First-principles data

| Compound | Space group | Case | Functional | Remark | Result | measured |
|---|---|---|---|---|---|---|
| SiSSe | - | 2D form, bilayer, one layer rotated by 180°, Se directly above Si | LDA | doubtful | E_vac − E_CBM 5.79 eV | - |
| MoSSe | - | 2D form, parallel-stacked bilayer with S in the hollow position | HSEsol | doubtful | ionization potential (IP) 4.88 eV | - |
| PbCdK2PSb | Pc, monoclinic | (2,2) superlattice | PET-OMAD-S (machine-learned potential) | - | bulk modulus K 20 GPa | - |
| ZnCd2SeSTe | Pmm2, orthorhombic | (1,1) superlattice | SevenNet-0 (machine-learned potential) | - | cell volume per atom 28.4 Å³ per atom | - |
| ordered In0.5Al0.5Sb0.25As0.25P0.5 | Pmm2, orthorhombic | (2,2) superlattice | PET-OMat-S (machine-learned potential) | - | heat of formation -0.29 eV per atom | - |
| magnesium metasilicate | C2/m, monoclinic | - | PBE | - | cell volume per atom 9.4 Å³ per atom | MgSiO3 (Pbca): volume = 10.43 Å³/atom (diffraction) |
| MoWCSi | P3m1, trigonal | - | r²SCAN | - | cell volume per atom 12.6 Å³ per atom | - |
| SbAsFeGaO6 | R3, rhombohedral | (1,1) superlattice | r²SCAN | not the ground state | largest atomic spin magnetic moment 4.076 Bohr magnetons | - |
| platinum diarsenide | C2/c, monoclinic | - | PBEsol | - | θD^el 286.3 K | PtAs2 (Pa-3): Debye temperature = 325 K (approximate) |
| AlTi2Sb | Pmmm, orthorhombic | - | PET-OMat-S (machine-learned potential) | - | cell volume per atom 17.8 Å³ per atom | - |
| ordered Sc0.5Al0.25Ga0.25N | Cm, monoclinic | (1,1) superlattice | SevenNet-0 (machine-learned potential) | - | heat of formation -1.27 eV per atom | - |
| ordered Cd0.25Mg0.25Zn0.5Se | P3m1, trigonal | - | PET-OMat-S+D3(BJ) (machine-learned potential) | - | bulk modulus K 55 GPa | - |